Al₂AsSb (#115), +2% biaxial strain in the (001) plane, other dimensions held; DFT (PBEsol); energy relative to the unstrained cell 8.537 meV/atom; mean in-plane stress, positive in tension 2.543 GPa
TiAgAl₂ (#187); PET-MAD-S 1.6 (machine-learned potential); bulk modulus 94 GPa
fcc Ag; DFT (PBEsol); elastic constant C44 53.58 GPa; Drude plasma energy (mean over directions) 9.194 eV; resistivity times mean free path, ρλ (mean over directions) 8.367 10⁻¹⁶ Ω m²; Poisson's ratio (Hill average) 0.366; longitudinal speed of sound in a polycrystal 3.929 km/s; transverse speed of sound in a polycrystal 1.809 km/s [lab value: C44 46.12 GPa (300 K, adiabatic), plasma energy 9.2 eV (Drude fit with constant interband permittivity), Poisson's ratio 0.37 (fcc, 298 K), longitudinal speed of sound 3.65 km/s (polycrystal, 295 K), transverse speed of sound 1590 m/s, or 1.59 km/s (from measured elastic properties)]
zinc-blende ZnSe (F-43m); DFT (PBEsol); volume 22.3 Å³/atom [lab value: volume 22.55 Å³/atom (diffraction)]
zinc-blende AlSb; PET-OMAD-S+D3(BJ) (machine-learned potential); volume 28.2 Å³/atom [lab value: volume 28.86 Å³/atom (diffraction)]
Al₃GaN₄ (#115); B3LYP; theoretical band gap 5.15 eV [lab value: Al3GaN4 (alloy, P63mc): band gap 5.2 eV (film, doped, 295 K, photoluminescence)]
InGaAlAs₃ (#44); DFT (PBEsol); density 4.926 g/cm³; mean distance to the nearest neighbour 2.491 Å; lattice constant a 4.103 Å; lattice constant b 4.111 Å; lattice constant c 17.43 Å; mean distance from the As site to its 4 nearest neighbours 2.517 Å
YRh₃Al (#221); PET-OMAD-S (machine-learned potential); volume 17.6 Å³/atom
zinc-blende ZnS (#216), +1.5% uniaxial strain along [111], other dimensions held; DFT (PBE); energy relative to the unstrained cell 1.749 meV/atom; uniaxial stress, positive in tension 1.897 GPa
NbMoCN (#156); DFT (PBEsol); lowest optical phonon at the zone centre (negative if imaginary) 203.7 cm⁻¹; resistivity from phonons at 300 K (in the basal plane) 28.48 μΩ cm; resistivity from phonons at 300 K (along c) 32.14 μΩ cm; electron-phonon coupling constant λ 0.313; electrons' mean free path at 300 K 7.657 nm
hexagonal diamond Si (P63/mmc); r2SCAN meta-GGA; volume 20.1 Å³/atom [lab value: Si (Fd-3m): volume 20.02 Å³/atom (diffraction)]
AuAlGa (F-43m); r2SCAN+D3(BJ); theoretical band gap 0.00 eV
AlB2-type LuB₂; r2SCAN meta-GGA; resistivity times mean free path, ρλ (in the basal plane) 10.30 10⁻¹⁶ Ω m²; resistivity times mean free path, ρλ (along c) 12.40 10⁻¹⁶ Ω m²; Poisson's ratio (Hill average) 0.124; longitudinal speed of sound in a polycrystal 6.601 km/s; transverse speed of sound in a polycrystal 4.325 km/s; elastic Debye temperature 632.1 K
rock-salt NaF (#225); DFT-LDA; bulk modulus 62 GPa [lab value: bulk modulus 46.48 GPa (NaCl structure, ultrasonic)]
CaAl2Si2-type BaCd₂As₂ (#164); PET-OMAD-S (machine-learned potential); formation energy -0.62 eV/atom
CuWMoAl (F-43m); r2SCAN meta-GGA; bulk modulus 206 GPa